{"formula": "V5Ir", "sg": "Cmmm", "xc": "DFT-r2SCAN", "lattice constant a [Å]": 4.297, "lattice constant b [Å]": 12.52, "lattice constant c [Å]": 2.955, "density [g/cm³]": 9.342, "mean distance to the nearest neighbour [Å]": 2.540}
{"formula": "geikielite (magnesium titanate)", "sg": "R-3", "case": "-3% uniaxial strain along [0001]", "xc": "vdW-DF-cx", "volume [Å³ per atom]": 10.2, "experiment": "unstrained MgTiO3 (R-3): volume 10.26 Å³/atom (diffraction)"}
{"formula": "CaHgZnS3", "sg": "P3m1", "xc": "PET-OMAD-S+D3(BJ) (machine-learned potential)", "energy of formation [eV per atom]": -0.96}
{"formula": "Mg2HgZn2Te5", "sg": "R3m", "xc": "DD-r²SCANH", "computed band gap [eV]": 1.75}
{"formula": "La2Fe2O3S2", "sg": "I4/mmm", "xc": "DFT-PBEsol", "lowest optical phonon at the zone centre (negative if imaginary) [cm⁻¹]": 74.12}
{"formula": "FrPdSe2", "sg": "Cmcm", "xc": "DFT-PBEsol", "density of states within about 0.2 eV of the Fermi level [states/eV per atom]": 0.843}
{"formula": "Hf6PtAl2", "sg": "P-62m", "xc": "DFT-HSE06", "volume [Å³ per atom]": 20.3}
{"formula": "Hg2Mn3S2Te3", "sg": "R3m", "xc": "DFT-r2SCAN", "remark": "not the ground state", "density of states within about 0.2 eV of the Fermi level [states/eV per atom]": 0.050, "spin polarisation near the Fermi level [%]": 58.58, "largest spin moment on one atom [μB]": 4.573}
{"formula": "HfTi2S5Se", "sg": "P3m1", "xc": "HSE06+D3(BJ)", "energy of formation [eV per atom]": -1.60}
{"formula": "LaPtSi2", "sg": "R-3m", "xc": "DFT-r2SCAN", "resistivity at 300 K [μΩ cm]": 23.5}
{"formula": "CdPtSn", "sg": "F-43m", "xc": "DFT (LDA)", "remark": "without LO-TO splitting", "top optical phonon [cm⁻¹]": 149}
{"formula": "RhCuTe4", "sg": "P2/m", "case": "+1.6% uniaxial strain along [100], other dimensions held", "xc": "r²SCAN+D3(BJ)", "density of states within about 0.2 eV of the Fermi level [states/eV per atom]": 0.333}